First-principles data

CdCN2 [I-42d], +0.75% biaxial strain in the (100) plane by HISS => calculated VBM–CBM gap 4.46 eV
Mg₂Hg₄Te₃Se₃ [P1] by HLE17 => calculated VBM–CBM gap 0.69 eV
CuIr₂Sn₂ [C2/m] by HSE06 hybrid DFT => calculated VBM–CBM gap 0.00 eV
Cs2SrMg2S4 [C2/m] by DD-RSH-CAM => calculated VBM–CBM gap 4.85 eV
Ti₂RuMoN₄ [P6̄m2] by r²SCAN+SOC => calculated VBM–CBM gap 0.00 eV
BaCu2GeS4 [P3121], +1.6% biaxial strain in the (0001) plane, other dimensions held by HSE06 hybrid DFT => calculated VBM–CBM gap 2.29 eV [experiment: unstrained BaCu2GeS4 (P3121): band gap = 2.47 eV (powder)]
In₂Al₂AsP₃ [P3m1] by HSE06 hybrid DFT => calculated VBM–CBM gap 1.73 eV
C40 CrSi2 [P6222] by LC-ωPBE => calculated VBM–CBM gap 5.87 eV [experiment: band gap = 0.35 eV (C40, thermal gap, resistivity and Hall effect)]
MgZn₃Se₄ [P4̄m2] by r2SCAN meta-GGA => calculated VBM–CBM gap 2.14 eV
TiNbVW [F4̄3m] by optB88-vdW => calculated VBM–CBM gap 0.00 eV
rhombohedral Ca3SiO5 [R3m], -3.6% biaxial strain in the (10-10) plane by HSE06 hybrid DFT => calculated VBM–CBM gap 4.74 eV
Pb₅CdS₆ [P3̄m1] by WC => calculated VBM–CBM gap 0.43 eV
InGaP₂ [P3m1] by DD-r²SCANH => calculated VBM–CBM gap 1.48 eV [experiment: Ga0.5In0.5P (alloy, F-43m): band gap = 1.9 eV (298 K, direct, random alloy (disordered Ga/In))]
ZrNbAl [I4/mmm] by WC => calculated VBM–CBM gap 0.00 eV
Ba₂Al₆BiSb [Amm2] by HSE06 hybrid DFT => calculated VBM–CBM gap 0.00 eV
MgLa₂SiO₆ [R3̄] by r²SCAN50+SOC => calculated VBM–CBM gap 8.70 eV
Sr₂In₂O₅ [I4̄2m] by DSH => calculated VBM–CBM gap 4.19 eV
Al₄SiGe₃O₁₄ [R3̄m] by HSE06 hybrid DFT => calculated VBM–CBM gap 4.49 eV
ZrTiSi₂O₈ [I4̄m2] by HSE06 hybrid DFT => calculated VBM–CBM gap 4.23 eV
Zn2CdHgS3Se [Pm], +2.4% biaxial strain in the (001) plane, other dimensions held by optB88-vdW => calculated VBM–CBM gap 0.37 eV
CaSbO2Cl [P21/m] by r²SCAN+D3(BJ) => calculated VBM–CBM gap 3.71 eV
LiAg₂AlF₆ [Fm3̄m] by r2SCAN meta-GGA => calculated VBM–CBM gap 2.72 eV
Ba3BeN2O [P4/mmm] by PBE0+SOC => calculated VBM–CBM gap 2.08 eV
SnPt₂S₂Te₄ [C2/m] by HSE06+D3(BJ) => calculated VBM–CBM gap 0.00 eV
ZnBeSe₂ [I4̄2d], under +1.5% shear between [110] and [001] by PBEsol+D3 => calculated VBM–CBM gap 2.48 eV
SrInClBr₂ [P2₁/m], (001) in-plane biaxial strain of +2.4% by HSE12s => calculated VBM–CBM gap 3.68 eV
La2CdCu [P4/mmm], on the lattice of La2AgCu by r2SCAN meta-GGA => calculated VBM–CBM gap 0.00 eV
TaMoSSe₃ [P3m1] by HSE06+D3(BJ) => calculated VBM–CBM gap 0.00 eV
InAsS [P2₁/m], +2.4% axial strain in the [100] direction by DFT-LDA => calculated VBM–CBM gap 0.00 eV
RhSn [P6₃/mmc], in the unit cell of RhBi by WC => calculated VBM–CBM gap 0.00 eV
Ga₇AlN₅As₃ [P3m1], (0001) in-plane biaxial strain of -4.5% by HSE06 hybrid DFT => calculated VBM–CBM gap 0.00 eV
CaZrO₃ [R3̄c], in the unit cell of SrZrO₃ by M05-2X => calculated VBM–CBM gap 8.59 eV